{"formula": "B2NP", "sg": "#8", "case": "+1.5% uniaxial strain along [010]", "xc": "r2SCAN+D3(BJ)", "lattice parameter a [Å]": 5.727, "unit cell dimension b [Å]": 2.799, "c-axis lattice parameter [Å]": 4.944, "ρ_calc [g/cm^3]": 2.851, "mean NN distance [Å]": 1.623, "minimum first-shell coordination distance d_min of N [Å]": 1.532}
{"formula": "antiperovskite Sr3NSb", "xc": "DFT (PBEsol)", "lattice parameter a [Å]": 5.131, "ρ_calc [g/cm^3]": 4.900, "mean NN distance [Å]": 2.778, "minimum first-shell coordination distance d_min of Sr [Å]": 2.566, "largest Sr–ligand distance in the first coordination shell [Å]": 2.566, "experimental value": "a = 5.173 Å (Guinier powder XRD)"}
{"formula": "zinc-blende beryllium sulphide", "sg": "#216", "case": "-1.5% uniaxial strain along [111]", "xc": "DFT (PBEsol)", "lattice parameter a [Å]": 4.821, "ρ_calc [g/cm^3]": 2.435, "mean NN distance [Å]": 2.075, "minimum first-shell coordination distance d_min of S [Å]": 2.075, "largest S–ligand distance in the first coordination shell [Å]": 2.092, "average transverse strain [%]": 0.266, "experimental value": "unstrained BeS (ZnS type, F-43m): density = 2.36 g/cm³; unstrained BeS (sphalerite, F-43m): a = 4.865 Å (298 K)"}
{"formula": "defect chalcopyrite zinc gallium selenide", "sg": "#82", "xc": "DFT (PBEsol)", "lattice parameter a [Å]": 5.505, "c-axis lattice parameter [Å]": 10.87, "mean bond length between the Ga site and its 4 nearest neighbours [Å]": 2.424, "experimental value": "a = 5.496, c = 10.99 Å (defect chalcopyrite, 298 K, structure uncertain)"}
{"formula": "hexagonal zinc telluride", "sg": "#186", "case": "+1.6% uniaxial strain along [0001]", "xc": "DFT (PBEsol)", "lattice parameter a [Å]": 4.255, "c-axis lattice parameter [Å]": 7.141, "ρ_calc [g/cm^3]": 5.725, "mean NN distance [Å]": 2.625, "minimum first-shell coordination distance d_min of Zn [Å]": 2.625, "largest Zn–ligand distance in the first coordination shell [Å]": 2.646, "experimental value": "unstrained ZnTe (F-43m): density = 5.636 g/cm³ (300 K); unstrained ZnTe (hexagonal high-temperature form, P63mc): a = 4.31, c = 7.09 Å (high-temperature form, above 430 C)"}
{"formula": "GaB2P3", "sg": "#156", "xc": "DFT (PBEsol)", "lattice parameter a [Å]": 3.391, "c-axis lattice parameter [Å]": 8.515, "ρ_calc [g/cm^3]": 3.608, "mean NN distance [Å]": 2.018}
{"formula": "MgZnSe2", "sg": "#166", "xc": "DFT (r2SCAN)", "lattice parameter a [Å]": 3.817, "c-axis lattice parameter [Å]": 18.67, "ρ_calc [g/cm^3]": 5.237, "mean NN distance [Å]": 2.684, "minimum first-shell coordination distance d_min of Se [Å]": 2.669, "largest Se–ligand distance in the first coordination shell [Å]": 2.726}
{"formula": "alpha-alane", "xc": "DFT (PBEsol)", "lattice parameter a [Å]": 4.344, "c-axis lattice parameter [Å]": 11.77, "ρ_calc [g/cm^3]": 1.554, "mean NN distance [Å]": 1.725, "minimum first-shell coordination distance d_min of H [Å]": 1.725, "largest H–ligand distance in the first coordination shell [Å]": 1.725, "experimental value": "a = 4.449, c = 11.804 Å (powder), density = 1.48 g/cm³"}
{"formula": "B4 zinc(II) oxide", "case": "+0.75% uniaxial strain along [0001]", "xc": "DFT (PBEsol)", "lattice parameter a [Å]": 3.223, "c-axis lattice parameter [Å]": 5.255, "ρ_calc [g/cm^3]": 5.717, "mean NN distance [Å]": 1.971, "minimum first-shell coordination distance d_min of Zn [Å]": 1.971, "largest Zn–ligand distance in the first coordination shell [Å]": 1.978, "experimental value": "unstrained ZnO (P63mc): a = 3.25, c = 5.21 Å; unstrained ZnO (zincite, P63mc): density = 5.606 g/cm³"}
{"formula": "TaMoCN", "sg": "#156", "xc": "DFT (PBEsol)", "lattice parameter a [Å]": 2.905, "c-axis lattice parameter [Å]": 5.746, "ρ_calc [g/cm^3]": 11.98, "mean NN distance [Å]": 2.184}
{"formula": "NaNCO", "sg": "#160", "case": "at 2 GPa", "xc": "DFT (r2SCAN)", "lattice parameter a [Å]": 3.457, "c-axis lattice parameter [Å]": 15.03, "ρ_calc [g/cm^3]": 2.081, "mean NN distance [Å]": 1.492, "minimum first-shell coordination distance d_min of N [Å]": 1.183, "largest N–ligand distance in the first coordination shell [Å]": 1.183, "experimental value": "NaNCO (F5_1 type, R3m) at ambient pressure: density = 1.937 g/cm³; NaNCO (R3m) at ambient pressure: a = 3.576, c = 15.1 Å"}
{"formula": "VFeSb", "sg": "F-43m", "xc": "DFT (PBEsol)", "lattice parameter a [Å]": 5.722, "ρ_calc [g/cm^3]": 8.102, "mean NN distance [Å]": 2.478, "minimum first-shell coordination distance d_min of Fe [Å]": 2.478, "largest Fe–ligand distance in the first coordination shell [Å]": 2.478, "experimental value": "a = 5.823 Å (MgAgAs type (half-Heusler))"}
{"formula": "wurtzite aluminum nitride", "case": "at 6 GPa", "xc": "DFT (PBEsol)", "lattice parameter a [Å]": 3.088, "c-axis lattice parameter [Å]": 4.935, "ρ_calc [g/cm^3]": 3.340, "mean NN distance [Å]": 1.875, "minimum first-shell coordination distance d_min of Al [Å]": 1.875, "largest Al–ligand distance in the first coordination shell [Å]": 1.887, "experimental value": "AlN (hexagonal, P63mc) at ambient pressure: density = 3.26 g/cm³ (theoretical); AlN (wurtzite, P63mc) at ambient pressure: a = 3.111, c = 4.979 Å"}
{"formula": "GaAl2N3", "sg": "I4/mmm", "xc": "DFT (PBEsol)", "lattice parameter a [Å]": 2.906, "c-axis lattice parameter [Å]": 12.35, "ρ_calc [g/cm^3]": 5.277, "mean NN distance [Å]": 2.028, "minimum first-shell coordination distance d_min of Ga [Å]": 2.055, "largest Ga–ligand distance in the first coordination shell [Å]": 2.091}
{"formula": "rock-salt HfC", "sg": "Fm-3m", "xc": "DFT (PBEsol)", "lattice parameter a [Å]": 4.607, "ρ_calc [g/cm^3]": 12.94, "mean NN distance [Å]": 2.303, "minimum first-shell coordination distance d_min of Hf [Å]": 2.303, "largest Hf–ligand distance in the first coordination shell [Å]": 2.303, "experimental value": "a = 4.635 Å, density = 12.2 g/cm³ (ceramic, bulk density)"}
{"formula": "θ-tantalum mononitride", "xc": "DFT (PBEsol)", "lattice parameter a [Å]": 2.924, "c-axis lattice parameter [Å]": 2.871, "ρ_calc [g/cm^3]": 15.23, "mean NN distance [Å]": 2.216, "shortest Ta nearest-neighbor distance [Å]": 2.216, "experimental value": "a = 2.934, c = 2.883 Å (powder XRD refinement); TaN (phase not stated): density = 13.7 g/cm³ (bulk)"}
{"formula": "Li2RhGa", "sg": "#216", "xc": "DFT (PBEsol)", "lattice parameter a [Å]": 5.914, "ρ_calc [g/cm^3]": 5.988, "mean NN distance [Å]": 2.561, "experimental value": "a = 6.032 Å (diffraction)"}
{"formula": "otavite (cadmium carbonate)", "case": "+0.75% uniaxial strain along [0001]", "xc": "DFT (PBEsol)", "lattice parameter a [Å]": 4.941, "c-axis lattice parameter [Å]": 16.34, "ρ_calc [g/cm^3]": 4.972, "mean NN distance [Å]": 1.493, "minimum first-shell coordination distance d_min of Cd [Å]": 2.298, "largest Cd–ligand distance in the first coordination shell [Å]": 2.298, "experimental value": "unstrained CdCO3 (calcite type (otavite), R-3c): a = 4.92, c = 16.298 Å (299 K, X-ray diffraction); unstrained CdCO3 (otavite, R-3c): density = 5.0265 g/cm³ (X-ray)"}
{"formula": "antifluorite lithium selenide", "sg": "#225", "xc": "DFT (PBEsol)", "lattice parameter a [Å]": 5.947, "ρ_calc [g/cm^3]": 2.932, "mean NN distance [Å]": 2.575, "average distance d_avg from Li to the 4 nearest atoms [Å]": 2.575, "experimental value": "a = 6.002 Å (antifluorite), density = 2.83 g/cm³ (fluorite, X-ray)"}
{"formula": "periclase (magnesia)", "case": "+2% biaxial strain in the (111) plane", "xc": "DFT (PBEsol)", "lattice parameter a [Å]": 4.256, "ρ_calc [g/cm^3]": 3.474, "mean NN distance [Å]": 2.128, "minimum first-shell coordination distance d_min of O [Å]": 2.128, "largest O–ligand distance in the first coordination shell [Å]": 2.128, "lattice strain perpendicular to the (111) planes [%]": -0.721, "experimental value": "unstrained MgO (B1, Fm-3m): a = 4.208 Å; unstrained MgO (Fm-3m): density = 3.58 g/cm³ (Irtran 5)"}
{"formula": "hcp lithium metal", "sg": "#194", "case": "-1.5% uniaxial strain along [0001]", "xc": "DFT (PBEsol)", "remark": "doubtful: the k-mesh, or the interpolation on it, may be too coarse", "lattice parameter a [Å]": 3.042, "c-axis lattice parameter [Å]": 5.001, "mean NN distance [Å]": 3.042, "minimum first-shell coordination distance d_min of Li [Å]": 3.042, "largest Li–ligand distance in the first coordination shell [Å]": 3.056, "average transverse strain [%]": 0.314, "experimental value": "unstrained Li (A3, P63/mmc): a = 3.1 Å (formed by spontaneous transformation at -195 C)"}
{"formula": "rock-salt niobium monocarbide", "case": "at 6 GPa", "xc": "DFT (PBEsol)", "lattice parameter a [Å]": 4.423, "ρ_calc [g/cm^3]": 8.053, "mean NN distance [Å]": 2.212, "minimum first-shell coordination distance d_min of C [Å]": 2.212, "largest C–ligand distance in the first coordination shell [Å]": 2.212, "dilatation ΔV/V [%]": -1.789, "experimental value": "NbC (cubic, Fm-3m) at ambient pressure: a = 4.471 Å; NbC (rock-salt, Fm-3m) at ambient pressure: density = 7.6 g/cm³"}
{"formula": "antifluorite potassium selenide", "xc": "DFT (PBEsol)", "lattice parameter a [Å]": 7.602, "ρ_calc [g/cm^3]": 2.376, "mean NN distance [Å]": 3.292, "minimum first-shell coordination distance d_min of K [Å]": 3.292, "largest K–ligand distance in the first coordination shell [Å]": 3.292, "experimental value": "a = 7.695 Å (CaF2 type), density = 2.29 g/cm³"}
{"formula": "indium monotelluride", "sg": "#225", "xc": "DFT (PBEsol)", "lattice parameter a [Å]": 6.161, "ρ_calc [g/cm^3]": 6.885, "mean NN distance [Å]": 3.081, "experimental value": "a = 6.177 Å (298 K); InTe (I4/mcm): density = 6.29 g/cm³ (298 K)"}